Mn2LiO3F (Pnma) by DFT-r2SCAN => largest spin moment on one atom 3.810 μB
Mg2Ca (I4/mmm) by DFT (LDA) => density of states within about 0.2 eV of the Fermi level 0.562 states/eV per atom
Zr2InC MAX phase (P63/mmc), +1.5% biaxial strain in the (0001) plane by MACE-MPA-0 (machine-learned potential) => volume 19 Å³ per atom
Li2SrNb2O7 (I4/mmm), -3% biaxial strain in the (001) plane by DFT-PBEsol => volume 11 Å³ per atom [experiment: unstrained Li2SrNb2O7 (I4/mmm): volume = 11.76 Å³/atom (diffraction)]
RuCo5Ni (Cm) by DFT-PBE => net moment 1.2 μB per atom
ordered W0.5Mo0.5Co3 (P-6m2), -2% [11-20] uniaxial strain by vdW-DF2 => density of states within about 0.2 eV of the Fermi level 0.730 states/eV per atom, spin polarisation near the Fermi level -10.25 %, largest spin moment on one atom 0.381 μB
MnO (R-3m), +1% [11-20] uniaxial strain by PET-OMat-S (machine-learned potential) (remark: doubtful) => energy relative to the unstrained cell 0.573 meV/atom, uniaxial stress, positive in tension 1.608 GPa
InLuSi2O7 (C2) by MACE-MPA-0+D3(BJ) (machine-learned potential) => bulk modulus 150 GPa
In5N2As3 (C2) by DFT-PBEsol => energy of formation 0.0 eV per atom
Hg2SeTe (R3m) by DFT-PBEsol (remark: without LO-TO splitting) => top optical phonon 160 cm⁻¹
NiTaSi2 (I4/mmm) by DFT-PBEsol => energy of formation -0.3 eV per atom
ordered In0.25Ga0.375Al0.375N (Pm) by PBEsol+D3(BJ) => theoretical band gap 1.1 eV
Mg6SnAs (Amm2) by PET-OMat-S (machine-learned potential) => shear modulus (Hill average) 11.35 GPa, Young's modulus (Hill average) 30.92 GPa, Poisson's ratio (Hill average) 0.362, longitudinal speed of sound in a polycrystal 4.093 km/s, transverse speed of sound in a polycrystal 1.904 km/s, elastic Debye temperature 226.1 K
ordered Rb0.5K0.5CdF3 (Fm-3m) by DFT-PBE (remark: doubtful) => hole mass (harmonic mean over directions) 0.966 m_e
ordered AlAs0.5P0.5 (R3m) by HSE06@PBE => theoretical band gap 2.1 eV
CdI2-type HfSe2 by vdW-DF-C09 => volume 24 Å³ per atom